Simulation summary

r2SCAN+rVV10 predicts that Tl2HgGeTe4 (space group I-42m) has a volume of 31.6 Å^3/atom. Experimentally, it has a volume of 30.85 Å³/atom (175 K, diffraction).